Benchmark for TbIr2Si2 (I4/mmm)

Lattice constant c
- calculated, DFT-PBEsol: 9.907 Å
- lab: 9.94 Å (diffraction)

Lattice constant a
- calculated, DFT-PBEsol: 4.036 Å
- lab: 4.04 Å (diffraction)

Volume
- calculated, DFT-r2SCAN: 16.41 Å³/atom
- calculated, PET-OMat-S (machine-learned potential): 16.66 Å³/atom
- calculated, DFT-PBEsol: 16.14 Å³/atom
- lab: 16.22 Å³/atom (diffraction)